Computed values

| compound | symmetry | case | functional | remark | result | experimental value |
|---|---|---|---|---|---|---|
| TiMn2S6 | - | neutral V(S) (next to 3 Mn) in a sheet, 27-atom simulation cell | PBEsol | - | work function 5.63 eV | - |
| Al6AsSb5 | #8 | neutral As(Sb) (site 5 of 5), 48-atom simulation cell | HSE06 | - | mean outward shift of the defect site's first shell of neighbours -0.146 Å; largest shift of a host atom 0.153 Å | - |
| InGa2AlP4 | P-42m | Si substituting for Ga, 1 in 8 | r2SCAN | - | lattice constant a 5.568 Å; lattice constant c 5.536 Å; mean distance from the doped site to its 4 nearest neighbours 2.291 Å; change in volume per atom -0.569 % | - |
| Fe2PtNi (100) | #139 | 3.6 Å thick layer | PBEsol | - | surface energy 2.56 J/m2 | - |
| La8SiGe5 | I-4 | neutral H interstitial, 28-atom cell | LDA | doubtful: the average over energy may be far from the value at the Fermi level itself, and can even change the other way | density of states within about 0.4 eV of the Fermi level 0.637 states/eV per atom | - |
| Ir3Zn7 | #2 | Hg(Zn) (site 4 of 4), substitution level 1/21 | r2SCAN+rVV10 | - | density of states within about 0.4 eV of the Fermi level 0.273 states/eV per atom | - |
| BaZnO2 | #63 | neutral V(O) (site 2 of 2), 32-atom simulation cell | HSE06 | - | calculated widest gap near the Fermi level 2.712 eV; calculated gap between filled and empty levels 2.712 eV | - |
| Hf2Pt2S3Se5 | #8 | 2D sheet, 2 layers thick | HSE06+D3 | - | calculated band gap 1.23 eV | - |
| BaCuSn (100) | #129 | 7.0 Å thick layer | PBEsol | - | surface energy 0.70 J/m2 | - |
| cubic ZrV2O7 | #205 | - | HSE06 | - | lattice constant a 8.888 Å | a = 8.779 Å (300 K, synchrotron X-ray powder diffraction) |
| In5GaAs2Sb4 | #8 | - | vdW-DF | - | calculated gap between filled and empty levels 0.000 eV | - |
| Sc2Pd | #227 | Mg(Sc) (14-fold site), substitution level 1/16 | HSE06 | doubtful: it includes the strain energy of another functional's geometry | substitution energy 0.40 eV | - |
| Fe2HfSi2 | #57 | - | optB86b-vdW | - | density of states within about 0.4 eV of the Fermi level 0.649 states/eV per atom; spin polarisation near the Fermi level -9.64 %; largest spin moment on one atom 0.962 μB | - |
| LaVO4 | I41/a | (001) surface, 14.8 Å film | MACE-MPA-0 (machine-learned potential) | - | surface energy 0.69 J/m2 | - |
| Ba2PdGe (11-20) | #160 | 9.0 Å thick layer | vdW-DF3-opt1 | - | density of states within about 0.2 eV of the Fermi level 0.853 states/eV per atom | - |
| CdI2-type HfTe2 | - | Ir(Hf), substitution level 1/9 | rev-vdW-DF2 | doubtful: it includes the strain energy of another functional's geometry | substitution energy 2.73 eV | - |